Computed values

Calculations on cristobalite-like BPO4 ((110)-plane biaxial strain: +1.5%) with HSE06@PBE yield a computed band gap of 9.42 eV.
Calculations on half-Heusler TiPdGe with GW (G0W0 from PBE) yield a computed band gap of 0.82 eV.
Calculations on rock-salt ScAs (Fm-3m) (at 15 GPa) with r²SCAN yield a computed band gap of 0.00 eV. In the lab, ScAs (Fm-3m) at ambient pressure shows a band gap of 0 eV (metallic, no gap).
Calculations on rock-salt PbSe ((111)-plane biaxial strain: -0.5%) with PBE0 yield a computed band gap of 1.26 eV. When unstrained PbSe (cubic, Fm-3m) is measured, the band gap is 0.28 eV (direct).
Calculations on 3C-Ag (sheared by +4.5% between the [110] and [001] axes) with AM05 yield a computed band gap of 0.00 eV. As measured, unstrained Ag (Fm-3m) has a band gap of 0 eV (a metal, no gap).
With HSE06@PBE, we obtain for BaGaSiH (P3m1, #156) a computed band gap of 0.88 eV.
With r²SCAN, we obtain for zinc-blende AlAs (-1% strain applied along the [001] axis) a computed band gap of 1.71 eV. Experiment gives unstrained AlAs (F-43m) a band gap of 2.16 eV.
With PBE0@PBE, we obtain for cubic perovskite CsCaBr3 (Pm-3m, #221) a computed band gap of 6.35 eV.